Task: estimate the GGA-PBEsol result for AlScO3 (R3c) ((0001)-plane biaxial strain: -1.5%).
Answer: strain-induced change in total energy 7.077 meV/atom and ⟨σ_∥⟩ (tension positive) -7.551 GPa

Q: What does PBE+D3(BJ) give for HgSiF6 (P4/mmm)?
A: The density of states within about 0.2 eV of the Fermi energy is 0.088 states/eV per atom.

Task: estimate the SevenNet-0 (machine-learned potential) result for ZrMoN2 (Pmm2).
Answer: lowest q = 0 optical phonon frequency ν_opt (minus sign if imaginary) 126.7 cm⁻¹

Task: estimate the GGA-PBEsol result for Al3PAs2 (Imm2) (remark: without LO-TO splitting).
Answer: highest phonon wavenumber at q = 0 (without LO–TO splitting) 417 cm⁻¹

Q: What does r²SCAN give for SnZrBa2O6 (Fm-3m) (+3.6% [001]/[110] shear strain) (remark: doubtful)?
A: The effective mass of electrons is 0.46 m0.

Task: estimate the GGA-PBE result for Fe2KS6 (Fd-3m) (under an applied pressure of 4 GPa) (remark: not the ground state).
Answer: density of states within about 0.4 eV of the Fermi energy 0.775 states/eV per atom, spin polarization ratio near the Fermi energy -26.03 % and maximum local spin moment 1.459 Bohr magnetons

Task: estimate the LAK result for Ge2SnTiO6 (Amm2).
Answer: computed band gap 2.08 eV

Task: estimate the DFT-LDA result for AlB2-type ScB2 (under an applied pressure of 6 GPa).
Answer: density of states within about 0.2 eV of the Fermi energy 0.296 states/eV per atom and mean Fermi velocity ⟨v_F⟩ 6.142 10⁵ m/s

Q: What does PBE+D3(BJ) give for VMoS4 (P-6m2)?
A: The density of states within about 0.2 eV of the Fermi energy is 0.310 states/eV per atom, the spin polarization ratio near the Fermi energy is -37.72 % and the maximum local spin moment is 0.621 Bohr magnetons.

Q: What does SevenNet-0 (machine-learned potential) give for cubic spinel In2ZnO4?
A: The average volume per atom is 13.3 Å³/atom.

Task: estimate the PBE+D3 result for BiNaCs2I6 (P4/mmm) (P4/mmm configuration, 67% heteroatomic pairs).
Answer: average volume per atom 47.9 Å³/atom

Task: estimate the PBE+U result for Sn6Mn6Gd (P6/mmm).
Answer: a 5.460 Å and length of lattice vector c 9.004 Å
Experiment gives it a = 5.535, c = 9.029 Å.

Q: What does SevenNet-0 (machine-learned potential) give for SiRu (R-3m)?
A: The average volume per atom is 13.7 Å³/atom.

Q: What does rSCAN give for PtNi2IrGe2Si2 (Pm)?
A: The average volume per atom is 14.0 Å³/atom.

Q: What does PET-MAD-S 1.6 (machine-learned potential) give for BCT-ZnO ((001)-plane biaxial strain: +1%)?
A: The strain-induced change in total energy is 1.041 meV/atom and the ⟨σ_∥⟩ (tension positive) is 1.369 GPa.

Q: What does PBE+SOC give for Al2Sn (Immm) (+1.6% biaxial strain parallel to (010), zero out-of-plane strain)?
A: The density of states within about 0.2 eV of the Fermi energy is 0.460 states/eV per atom and the mean Fermi velocity ⟨v_F⟩ is 13.67 10⁵ m/s.

Task: estimate the GGA-PBE result for 8H-ZnS (P6_3mc).
Answer: effective mass of electrons 0.17 m0
Experimentally, ZnS (phase not stated) has an electron mass of 0.28 m_e (at Γ).

Q: What does SevenNet-l3i5 (machine-learned potential) give for CdAlGaTe4 (I-4)?
A: The B_0 is 24 GPa.

Q: What does rev-vdW-DF2 give for ordered Sn0.5Si0.5P (R3m)?
A: The theoretical density is 3.378 g/cc, the average nearest-neighbor distance is 2.340 Å, the a is 3.701 Å, the length of lattice vector c is 25.94 Å and the mean Sn-site bond distance (CN = 3) is 2.568 Å.

Q: What does r²SCAN give for PbSi2C3 (P6_3mc)?
A: The computed E_g (direct) is 1.311 eV.

Task: estimate the revTPSS result for NiCoFe2B4 (Pm).
Answer: average volume per atom 7.7 Å³/atom

Q: What does PET-OMat-S (machine-learned potential) give for ZrNbCrN3 (Imm2)?
A: The average volume per atom is 10.8 Å³/atom.

Task: estimate the GGA-PBE result for a nanosheet of BP (remark: without LO-TO splitting).
Answer: highest phonon wavenumber at q = 0 (without LO–TO splitting) 956 cm⁻¹

Q: What does HSE06@PBE give for RbAlO2 (Fd-3m) (+2.4% biaxial strain in the (001) plane)?
A: The computed band gap is 4.96 eV.